Computed values

* hafnium pentatelluride (space group Cmcm), (010) plane strained biaxially by -1%: PBE+D3(BJ) lattice constant a 3.916 Å, lattice constant b 14.31 Å, lattice constant c 13.36 Å, density 7.247 g/cm³, mean distance to the nearest neighbour 2.886 Å, shortest distance from Te to its first shell of neighbours 2.801 Å; vs expt.: HfTe5 (Cmcm): a = 3.964, b = 14.443, c = 13.684 Å (10 K, powder diffraction, on the paper's own axes); unstrained HfTe5 (Cmcm): density 6.806 g/cm³ (298 K, pycnometry)
* SnGe2Si3N8 (space group Pm), (001) plane strained biaxially by +2.4%: DFT-PBEsol lattice constant a 8.042 Å, lattice constant b 3.117 Å, lattice constant c 7.960 Å, density 4.441 g/cm³, mean distance to the nearest neighbour 1.786 Å, shortest distance from N to its first shell of neighbours 1.689 Å
* AlTlMg2Cl8 (space group Cmmm), P = 1 GPa: DFT-PBEsol lattice constant a 8.118 Å, lattice constant b 8.680 Å, lattice constant c 8.008 Å, density 3.317 g/cm³, mean distance to the nearest neighbour 2.427 Å, shortest distance from Cl to its first shell of neighbours 2.284 Å
* Sn2PbBaO6 (space group I-42m), (001) plane strained biaxially by +1.5%: DFT-PBE lattice constant a 5.933 Å, lattice constant c 8.316 Å, density 7.691 g/cm³, mean distance to the nearest neighbour 2.229 Å, shortest distance from O to its first shell of neighbours 2.079 Å, longest distance from O to its first shell of neighbours 2.121 Å
* SnHfSiO6 (space group P2), -1.5% uniaxial strain along [010]: DFT (LDA) lattice constant a 5.597 Å, lattice constant b 6.186 Å, lattice constant c 5.693 Å, density 3.967 g/cm³, mean distance to the nearest neighbour 1.749 Å, shortest distance from O to its first shell of neighbours 1.617 Å
* Ti3HfO8 (space group P2), (001) plane strained biaxially by +2%: DFT (r2SCAN) lattice constant a 4.733 Å, lattice constant b 5.677 Å, lattice constant c 4.898 Å, density 5.679 g/cm³, mean distance to the nearest neighbour 1.905 Å, shortest distance from O to its first shell of neighbours 1.871 Å
* HgCd4Mg3Se8 (space group Pm): DFT (LDA) lattice constant a 7.307 Å, lattice constant b 4.243 Å, lattice constant c 13.78 Å, density 5.265 g/cm³, mean distance to the nearest neighbour 2.572 Å, β of the conventional cell 90.02 °
* GaTh (space group R-3m): DFT-PBEsol (remark: doubtful) lattice constant a 3.767 Å, lattice constant c 12.93 Å
* Pb2ZrTiO6 (space group I4mm): DFT (r2SCAN) lattice constant a 5.694 Å, density 7.954 g/cm³, mean distance to the nearest neighbour 2.054 Å
* MoVO3F2 (space group Cmcm): PBE+U lattice constant a 3.595 Å, lattice constant b 10.42 Å, lattice constant c 10.12 Å
* Ti2ZnSn (space group Pmmm), at 4.5 GPa: DFT-PBEsol lattice constant a 2.892 Å, lattice constant b 3.968 Å, lattice constant c 5.621 Å, density 7.204 g/cm³, mean distance to the nearest neighbour 2.724 Å, shortest distance from Ti to its first shell of neighbours 2.649 Å
* PbHg4SiP4 (space group Amm2): DFT-PBEsol lattice constant a 9.512 Å, lattice constant b 3.217 Å, lattice constant c 15.15 Å, density 8.320 g/cm³, mean distance to the nearest neighbour 2.469 Å, shortest distance from P to its first shell of neighbours 2.166 Å